* Li2CdI4 [I-42m]: PET-OMat-S (machine-learned potential) Hill shear modulus 4.41 GPa, Young's modulus (Voigt–Reuss–Hill average) 11.24 GPa, elastic constant C11 11.26 GPa, elastic constant C12 5.32 GPa, elastic constant C13 7.31 GPa, elastic constant C33 13.52 GPa
* NaAg2GaCl6 [R3]: HSE06 cell volume per atom 23 Å³ per atom
* HfNi6Al [P4/mmm], on the lattice of HfNi6Sn: PBEsol electronic density of states near the Fermi level (within about 0.2 eV) 0.814 states/eV per atom
* ScInSnAl [Pmmm]: PET-MAD-S 1.6 (machine-learned potential) frequency of the lowest Γ-point optical mode (negative values denote imaginary frequencies) 93.26 1/cm
* V2Al3 [C2/m], -1% uniaxial strain along [001]: HSE06 (remark: without LO-TO splitting) top zone-centre optical mode 384 1/cm
* ZrNb2Mo [P4/mmm]: LDA (VWN) electronic density of states near the Fermi level (within about 0.2 eV) 1.212 states/eV per atom, average vF 4.196 10⁵ m/s
* CaAg2Sn2 [Fmmm]: r2SCAN cell volume per atom 24 Å³ per atom
* SnZrI6 [R-3]: HSEsol cell volume per atom 39 Å³ per atom
* dibarium nitride [P4/nmm]: r2SCAN cell volume per atom 45 Å³ per atom; vs experimental value: Ba2N (R-3m): volume 35.03 Å³/atom (293 K, diffraction)
* YAgSi [P-62m]: HSE06 electronic density of states near the Fermi level (within about 0.2 eV) 0.095 states/eV per atom
* CaRuAl2 [P4/mmm]: PBEsol bulk elastic modulus 92 GPa
* BeCuGaSe3 [Cm]: revPBE0+SOC frequency of the lowest Γ-point optical mode (negative values denote imaginary frequencies) 70.06 1/cm
* CuCo3Pt2 [P2/m]: PBEsol formation energy 0.0 eV atom⁻¹
* Rb2LiIrBr6 [P-3m1]: r2SCAN theoretical min. direct gap 2.019 eV
* SrAuSb [P-6m2]: PBEsol theoretical energy gap 0.0 eV
* ordered Mg0.2Cd0.4Zn0.4O [Imm2]: MACE-MPA-0+D3(BJ) (machine-learned potential) cell volume per atom 14 Å³ per atom
* MgAlGaSnAs4 [I-4]: HSE06 theoretical energy gap 1.5 eV
* ordered AlI0.5Cl0.5Br2 [P1]: HSE06+D3(BJ) frequency of the lowest Γ-point optical mode (negative values denote imaginary frequencies) 65.86 1/cm
* Ba2V3O9 [P2_1]: r²SCAN+rVV10 net spin moment 0.1 μB/atom
* ordered Rb0.5K0.5SbS2 [C2], (001) plane strained biaxially by +0.8%: PBEsol (remark: without LO-TO splitting) top zone-centre optical mode 328 1/cm
* ordered SrZr0.5Ti0.5O3 [Pm]: r²SCAN+D3(BJ)-ATM conduction-band effective mass 0.70 m_0
* AgInGeSe4 [I-4], +0.5% uniaxial strain along [001]: HSE06 theoretical min. direct gap 1.899 eV, energy difference ΔE with respect to the unstrained lattice 0.055 meV per atom, uniaxial normal stress (compression negative) 0.135 GPa
* Lu2Zr2Se7 [Fd-3m]: HSE06 cell volume per atom 27 Å³ per atom
* V2Cu [Fmmm], cell parameters taken from V2Pd: rev-vdW-DF2 electronic density of states near the Fermi level (within about 0.2 eV) 1.027 states/eV per atom, average vF 2.862 10⁵ m/s
* ordered Ba0.5Ca0.5AuAs0.25P0.75 [Cm]: r2SCAN mean separation ⟨d⟩ between arsenic and its 3 closest neighbors 2.599 angstrom, mean separation ⟨d⟩ between phosphorus and its 3 closest neighbors 2.511 angstrom
* ordered BiInS0.5Te2.5 [R3m]: r²SCAN+rVV10 volumetric mass density 6.902 g/cm³, average nearest-neighbor distance 2.938 angstrom, lattice constant a 4.269 angstrom, unit-cell edge length c 60.27 angstrom, mean distance between the indium site and the 6 closest atoms 3.005 angstrom
* Co2HfGa [P4/mmm], (001)-plane biaxial strain: +3%, cell clamped out of plane: r2SCAN average nearest-neighbor distance 2.651 angstrom, shortest center-to-vertex distance in the Ga coordination polyhedron 2.651 angstrom, longest Ga–X distance (X = first-shell neighbor) 2.935 angstrom
* ordered Sc0.5In0.25Al0.25N [R-3m], (0001) plane strained biaxially by -0.75%: DD-r²SCANH theoretical energy gap 2.6 eV
* TaRh2Ga [P4/mmm]: PBEsol volumetric mass density 13.20 g/cm³, average nearest-neighbor distance 2.632 angstrom, lattice constant a 2.867 angstrom, unit-cell edge length c 6.985 angstrom, mean distance between the tantalum site and the 12 closest atoms 2.803 angstrom
* HgMnSeTe [P3m1]: HSE06 (remark: not the ground state) highest spin magnetic moment among all atomic sites 4.578 μ_B
* CrGe2 [I4/mmm], cell parameters taken from CrSi2: HSE06 (remark: without LO-TO splitting) top zone-centre optical mode 378 1/cm
* ZrTi2Ru [P4mm]: PBEsol electron-phonon resistivity at 300 K 57 μΩ cm